Tl2SiF6 (Fm-3m)
functional: GLLB-SC
hole eff. mass (directional harmonic avg.): 1.541 mₑ

half-Heusler CoTiSb
functional: DFT-LDA
remark: doubtful
hole eff. mass (directional harmonic avg.): 0.781 mₑ
experiment: hole mass 0.59 m_e (half-Heusler C1b, single crystal, light holes, ARPES)

zinc-blende ZnS, under 9 GPa
functional: AM05
hole eff. mass (directional harmonic avg.): 0.370 mₑ
experiment: ZnS (zincblende, F-43m) at ambient pressure: hole mass 0.59 m_e (300 K)

SbPS4 (I-4)
functional: GGA-PBEsol
hole eff. mass (directional harmonic avg.): 0.530 mₑ